Calculated properties

formula, symmetry, case, functional, remark, result, observed
Zn3Ga4N6, "Pnnm, orthorhombic", -, DFT (r2SCAN), -, formation enthalpy -0.35 eV per atom, -
Be2SnP2Se, "I-4m2, tetragonal", -, hybrid DFT (HSE06), -, "HSE06 Fermi surface complexity factor for electrons 4.4; smallest principal electron effective mass (HSE06) 0.32 m_e; largest principal electron effective mass (HSE06) 0.51 m_e; smallest HSE06-calculated vertical energy difference between the electron band and the next band near the CB edge 0.36 eV; assured Fermi surface complexity factor for electrons from HSE06 4.3; assured m*_DOS,e (HSE06) 1.13 m_e", -
IrTe2, P-3m1, "wavelength: 633, thickness: 10", "r²SCAN+D4, from the optical spectrum", -, Drude plasma energy ħω_p 4.98 eV, "plasma energy 4.84 eV (roughly, in the basal plane, at 300 K, by optical reflectance, on a single crystal)"
Be7SiN6, "Pmm2, orthorhombic", -, DFT (r2SCAN), -, B0 223 GPa, -
CuAu-ordered GaAlN2, "P-4m2, tetragonal", "temperature: 300, grain: 20", "Boltzmann equation in PET-MAD, on a structure that the potential relaxed and DFT didn't", -, "wave-like tunneling fraction of κL at 300 K from the Boltzmann transport equation with a machine learning potential 0.00 %; four-phonon scattering fraction for heat-carrying phonons at 300 K (BTE, MLIP) 2.0 %; Λ at κ_cum/κL = 0.5 (MLP-based phonon BTE, 300 K) 298.2 nm; phonon thermal conductivity along a at 300 K from the BTE with MLIP force constants 150.03 W/mK; MLIP-BTE κl ∥ b at 300 K 150.03 W/mK; MLIP-based BTE lattice thermal conductivity along c at 300 K 118.58 W/mK", -
K5Fe8Te10, I4/m, -, DFT (r2SCAN), -, crystal density 4.87 g/cm^3; energy relative to competing phases 3 meV atom⁻¹; cohesive energy per atom 3.34 eV per atom, -
Mg8Ti2CO9, "R-3m, rhombohedral", -, DFT (r2SCAN), -, volume 9.4 A^3/atom, -
CdSc2O4, "Fd-3m, cubic", start: r²SCAN, GW (G0W0@r²SCAN), -, calculated Eg 4.94 eV, -
ThAsS, "P4/nmm, tetragonal", -, r²SCAN+rVV10, -, photon-energy span of the hyperbolic band 1.04 eV; CIELAB chroma C*ab 12; CIE 1976 lightness (L*) 64; a* value 11; CIE b* 4; lowest of the three principal plasma energies 1.52 eV, -
AgInSiSe4, "I-4, tetragonal", -, r²SCAN+rVV10, -, B0 38 GPa, -
SnO, "P212121, orthorhombic", -, DFT (r2SCAN), -, shear modulus G 15 GPa; Young modulus 37 GPa, -
CsSm5Te8, "C2/m, monoclinic", -, "HSE06 with spin-orbit coupling where it matters, averaged at 300 K, over all directions", without spin-orbit coupling, average hole effective mass (HSE06) 0.64 m_e, -